DFT results

compound & space group & case & experimental value & theory & result \\
\hline
SbH₄Br & P4/nmm, no. 129 & - & - & HSE06+BSE & E_b (lowest direct exciton) 0.346 eV; refractive index at λ = 589 nm from the Bethe–Salpeter equation 2.280 \\
Li₄UO₅ & I4/m, no. 87 & - & - & PBEsol & lowest zone-center optical phonon frequency (negative if imaginary) 189.7 cm-1; ⟨ε_∞⟩ 4.312; static refractive index n(0) averaged over directions 2.076; refractive index difference n_e − n_o 0.074 \\
C₁₂H₈Br₂AuN₄ & P-1, no. 2 & pressurized to 2.5 GPa & - & rVV10 & volume per atom 11 A^3/atom \\
Mg2Ge3ZnS6 & P2/m & at 3 GPa & - & CHGNet 0.3.0 (machine-learned potential) & volume per atom 18 A^3/atom \\
CoPt4Ni3 & I4/mmm & - & - & PBEsol & longitudinal sound velocity v_l (polycrystalline) 4.924 km/s; transverse acoustic velocity v_T in polycrystalline form 2.576 km/s; θ_D from elastic constants 366.1 K \\
Na₂AlScTe₄ & P2/m, no. 10 & - & - & PBEsol & avg. NN distance at the Al site (6 neighbors) 2.825 Å \\
ZrRuCoGe & P4/nmm, no. 129 & - & - & MACE-MPA-0 (machine-learned potential) & volume per atom 15 A^3/atom \\
B2 CoGa & Pm-3m, no. 221 & (111) plane strained biaxially by -1.5% & unstrained CoGa (Pm-3m): volume = 11.98 Å³/atom (diffraction) & r2SCAN & volume per atom 11 A^3/atom \\
HfTiNi & Pnma, no. 62 & - & - & SevenNet-l3i5 (machine-learned potential) & volume per atom 17 A^3/atom \\
L12 ScIr₃ & - & pressurized to 2 GPa & - & HSE06 & volume per atom 15 A^3/atom \\
C10H6As4O4 & Fmmm & - & - & r2SCAN & near-Fermi-level density of states (DOS, window half-width ≈ 0.4 eV) 0.053 states/eV per atom \\
CrMnPt₆ & P4/mmm, no. 123 & (110) plane strained biaxially by +2% & - & PBEsol+SOC & near-Fermi-level density of states (DOS, window half-width ≈ 0.2 eV) 1.169 states/eV per atom; largest local spin magnetic moment μ_spin 3.772 μ_B; magnitude of the largest atomic orbital magnetic moment 0.181 μ_B \\